Simulation summary

Task: estimate the RPBE result for FeSi in P63/mmc.
Answer: ΔH_f 0.24 eV/atom
Experiment gives FeSi (P213) a formation enthalpy of -80.4 kJ/mol (298 K).

Q: What does MACE-MPA-0 (machine-learned potential) give for hexagonal Na2CuNbO4 in P-6m2, No. 187?
A: The ΔH_f is -1.71 eV/atom.

Task: estimate the PET-OMAD-S (machine-learned potential) result for VZrCN in R3m.
Answer: ΔH_f -1.10 eV/atom

Q: What does PET-MAD-S 1.6 (machine-learned potential) give for monoclinic MgCd5Se5Te in Cm, No. 8?
A: The ΔH_f is -0.84 eV/atom.

Q: What does AM05 give for Zn6SSe4Te in P3m1 (remark: doubtful: it includes the strain energy of another functional's geometry)?
A: The ΔH_f is -0.61 eV/atom.

Task: estimate the LDA result for cubic BaSrHfTiO6 in F-43m, No. 216.
Answer: ΔH_f -3.59 eV/atom

Task: estimate the SevenNet-l3i5 (machine-learned potential) result for tetragonal SiO2 in I4/mmm, No. 139.
Answer: ΔH_f -2.79 eV/atom
Measurements on SiO2 (phase not stated) find a formation enthalpy of -910.9 kJ/mol (298.15 K, solid).

Task: estimate the r2SCAN result for trigonal HfZrAlN3 in P3m1, No. 156.
Answer: ΔH_f -1.70 eV/atom

Q: What does PET-MAD-S 1.6 (machine-learned potential) give for YSc2GaN4 in R3m?
A: The ΔH_f is -1.60 eV/atom.

Q: What does rev-vdW-DF2 give for orthorhombic ScB3N4 in Imm2, No. 44 (remark: doubtful: it includes the strain energy of another functional's geometry)?
A: The ΔH_f is -0.53 eV/atom.

Task: estimate the LDA result for orthorhombic CoPdGeSi in Pmn2_1, No. 31.
Answer: ΔH_f -0.49 eV/atom

Q: What does PBE give for B2 TiRu in Pm-3m, No. 221 (remark: doubtful: it includes the strain energy of another functional's geometry)?
A: The ΔH_f is -0.74 eV/atom.
Experimentally, it has a formation enthalpy of -154 kJ/mol, or -0.798 eV per atom (by calorimetry).